C22H12S4 [P-1], at 3 GPa
functional: MS0
remark: doubtful
harmonic mean of the directional hole effective masses: 3.101 mₑ

AmO2 (americium(IV) oxide) [P42/mnm]
functional: HSE06
remark: doubtful
calculated E_g: 1.12 eV

InGaP2 [P3m1], (0001) plane strained biaxially by -4.5%, remaining dimensions unchanged
functional: r²SCAN
calculated E_g: 1.16 eV
experiment: unstrained InGaP2 (alloy, F-43m): band gap = 1.9 eV (295 K)

TaMo2CN2 [P3m1]
functional: LDA
remark: doubtful: it includes the strain energy of another functional's geometry
enthalpy of formation: -0.96 eV per atom

Li10SiP2Se12 [P42mc], uniaxial strain ε = -1% along [100]
functional: PBEsol
ΔE vs. the undeformed cell: 0.185 meV/atom
uniaxial stress σ (positive in tension): -0.273 GPa

Mn2NiIn3 [P4/mmm]
functional: PBEsol+DMFT
largest local d moment surviving at long times in the paramagnet: 3.213 μ_B
max. instantaneous d moment: 3.420 μ_B

Ru13Sn3 [Pm-3m]
functional: r²SCAN
density of states within about 0.4 eV of the Fermi energy: 0.810 states/eV per atom
near-E_F spin polarization: 9.74 %
maximum spin magnetic moment on a single atom: 2.073 μ_B

C14H18Ag2Cl4N2 [C2/m], -3% biaxial strain in the (001) plane
functional: r²SCAN+D3(BJ)
harmonic mean of the directional hole effective masses: 2.088 mₑ
ΔE vs. the undeformed cell: 1.934 meV/atom
mean biaxial stress (tension positive): -1.000 GPa